Formula & Symmetry & Case & Method & Remark & Result & experiment \\
\hline
InSe & R3m & - & SCAN & - & calculated direct gap Eg,dir 0.593 eV & smallest direct gap 1.35 eV (rhombohedral) \\
tetragonal CuW & P4/mmm & - & DFT (LDA) & without LO-TO splitting & highest optical phonon frequency at Γ 256 cm⁻¹ & - \\
rock-salt tin antimonide & Fm-3m & +3% biaxial strain in the (001) plane & PET-OMAD-S (machine-learned potential) & - & mean atomic volume 29.6 Å3/atom & unstrained SnSb (Fm-3m): volume 28.79 Å³/atom (diffraction) \\
monoclinic MgZn5Se6 & Cm & - & MACE-MPA-0 (machine-learned potential) & - & mean atomic volume 24.4 Å3/atom & - \\